Calculated properties

[r²SCANh] ordered Ba₀.₇₅Sr₀.₂₅O (Pm-3m) (remark: without LO-TO splitting): highest zone-center phonon = 239 cm-1
[r²SCANh] Sb2O3 (Pccn) (remark: without LO-TO splitting): highest zone-center phonon = 740 cm-1 [measured: highest zone-centre phonon = 683.3 cm⁻¹ (powder, Raman)]
[r2SCAN meta-GGA] cubic HfO₂ (remark: without LO-TO splitting): highest zone-center phonon = 593 cm-1 [measured: HfO2 (monoclinic, P21/c): highest zone-centre phonon = 774 cm⁻¹ (highest Raman-active mode, Raman spectroscopy)]
[r²SCAN+U] rocksalt NiO (remark: without LO-TO splitting): highest zone-center phonon = 390 cm-1 [measured: highest zone-centre phonon = 399 cm⁻¹ (at room temperature, by infrared reflectivity, on a single crystal)]
[r²SCANh] LiPN2 (I-42d) (remark: without LO-TO splitting): highest zone-center phonon = 1082 cm-1
[r²SCANh] LaTaON2 (Fmmm) (remark: without LO-TO splitting): highest zone-center phonon = 927 cm-1
[r²SCAN0] Ag₂TeF₆ (P4₂/mnm) (remark: without LO-TO splitting): highest zone-center phonon = 529 cm-1
[r²SCANh] CaNb6O16 (Amm2) (remark: without LO-TO splitting): highest zone-center phonon = 899 cm-1
[r²SCAN+rVV10] Sr2Mn2Sb2O (P63/mmc) (remark: without LO-TO splitting): highest zone-center phonon = 646 cm-1
[r2SCAN meta-GGA] Cu2B2Se3S (C2) (remark: without LO-TO splitting): highest zone-center phonon = 615 cm-1
[B3LYP] ordered Mg₀.₅Zn₀.₅S (Pna2₁) (remark: without LO-TO splitting): highest zone-center phonon = 349 cm-1
[r²SCANh] zinc indium tin phosphide ZnIn₂SnP₄ (I-42m) (remark: without LO-TO splitting): highest zone-center phonon = 360 cm-1
[r²SCAN+rVV10] Sr₃Ge₂P₄ (P2₁/c) (remark: without LO-TO splitting): highest zone-center phonon = 354 cm-1
[r²SCANh] okayamalite (Ca₂SiB₂O₇) (remark: without LO-TO splitting): highest zone-center phonon = 1227 cm-1
[r2SCAN meta-GGA] (CH7N4)2(C3H2N8) (P21) (remark: without LO-TO splitting): highest zone-center phonon = 3591 cm-1
[r²SCAN+rVV10] CaTe (F-43m) (remark: without LO-TO splitting): highest zone-center phonon = 182 cm-1